Calculated properties

At the DFT (PBEsol) level, the Ni-Cu-Sn compound Ni5CuSn6 (space group No. 164) shows a volume of 17.0 Å³/atom.
At the PET-OMAD-S (machine-learned potential) level, antifluorite potassium oxide shows a volume of 21.2 Å³/atom. In the lab, it shows a volume of 22.22 Å³/atom (diffraction).
According to rev-vdW-DF2, the cadmium zinc sulfide CdZnS2 (space group No. 164) has a lowest optical phonon at the zone centre (negative if imaginary) of -54.13 cm⁻¹.
At the PET-MAD-S 1.6 (machine-learned potential) level, the ruthenium boride Ru2B3 (space group No. 194) ((10-10) biaxial strain, ε = +1%) shows an energy relative to the unstrained cell of 3.611 meV/atom and a mean in-plane stress, positive in tension of 6.188 GPa.
According to DFT (PBEsol), Si3Sb4 (space group P63/m) (+3% uniaxial strain along [1-100]) has a lattice constant c of 4.305 Å, a density of 4.260 g/cm³, a mean distance to the nearest neighbour of 2.627 Å, a shortest distance from Si to its first shell of neighbours of 2.608 Å, a longest distance from Si to its first shell of neighbours of 2.677 Å and a mean transverse strain of -0.862 %.
At the DFT-LDA level, WCoAl (space group P3112) shows a density of states within about 0.2 eV of the Fermi level of 0.697 states/eV per atom.
At the SevenNet-0 (machine-learned potential) level, the hafnium zirconium oxide HfZr3O8 (space group No. 166) shows an elastic constant C44 of 134.0 GPa.
According to PW91, RuCuAl4 (space group P4/nmm) has a volume of 16.6 Å³/atom.
At the MACE-MPA-0 (machine-learned potential) level, BiSb (space group R3m) (+1.5% uniaxial strain along [0001]) (remark: doubtful: it relaxed to a cell whose proportions differ from the given one's by over 8%) shows a volume of 35.0 Å³/atom.
At the HSE06@PBE level, the indium gallium aluminum oxide In2GaAlO6 (space group No. 187) ((0001) in-plane biaxial strain of +1%, no out-of-plane cell relaxation) shows a calculated band gap of 3.28 eV.
At the DFT (PBEsol) level, GaAlAsSb (space group P3m1) shows a calculated smallest direct gap of 0.250 eV.
At the DFT (PBEsol) level, the tantalum titanium vanadium boride Ta2TiVB4 (space group No. 10) (lattice parameters set to Ta2TiVC4 values) shows a mean distance to the nearest neighbour of 2.140 Å and a mean distance from the B site to its 6 nearest neighbours of 2.171 Å.
At the PET-OMat-S (machine-learned potential) level, L10 iron platinum (space group No. 123) shows an energy relative to the CsCl type structure of -175.8 meV/atom.
According to DFT (PBEsol), the hafnium nickel silicide HfNi2Si2 (space group No. 139) ((100) in-plane biaxial strain of +3%, no out-of-plane cell relaxation) has a density of states within about 0.2 eV of the Fermi level of 0.555 states/eV per atom, an energy relative to the unstrained cell of 29.98 meV/atom and a mean in-plane stress, positive in tension of 11.41 GPa.
According to LAK, the Co-Pd-Ni compound Co6PdNi (space group No. 6) (remark: doubtful: it includes the strain energy of another functional's geometry) has a formation energy of 0.09 eV/atom.
At the DFT (PBE) level, the gallium niobium carbide GaNbC2 (space group No. 186) shows a bulk modulus of 152 GPa.
At the DFT (PBEsol) level, the Cu-Al compound Cu7Al (space group No. 166) ((11-20) biaxial strain, ε = -2.4%) shows a volume of 11.6 Å³/atom.
According to PET-OMat-S (machine-learned potential), InNbCS (space group No. 160) has a volume of 17.8 Å³/atom.
At the SCAN level, the Fe-Pt-Ni compound Fe2PtNi (space group No. 156) (remark: doubtful: it includes the strain energy of another functional's geometry) shows a formation energy of -0.07 eV/atom.
At the DFT (PBE) level, carbon dioxide (CO2) (space group No. 180) shows a calculated band gap of 6.28 eV.
According to PET-OMAD-S (machine-learned potential), Pd5B (space group I4/mmm) (-2.4% uniaxial strain along [110]) has a volume of 13.6 Å³/atom.
At the PBE+U level, the cesium chromium aluminum oxide Cs2Cr2Al2O7 (space group No. 44) shows a formation energy of -2.27 eV/atom.
At the DFT (PBEsol) level, AgF (space group Pm-3m) shows a density of 8.154 g/cm³, a mean distance to the nearest neighbour of 2.560 Å, a lattice constant a of 2.956 Å and a mean distance from the Ag site to its 8 nearest neighbours of 2.560 Å. Measurements on AgF (Fm-3m) find a density of 7.076 g/cm³ (293 K).
According to DFT (PBEsol), the zirconium titanium molybdenum nitride ZrTi2MoN4 (space group No. 160) ((10-10) biaxial strain, ε = +1.2%) has a density of states within about 0.2 eV of the Fermi level of 0.469 states/eV per atom, an energy relative to the unstrained cell of 3.971 meV/atom and a mean in-plane stress, positive in tension of 5.564 GPa.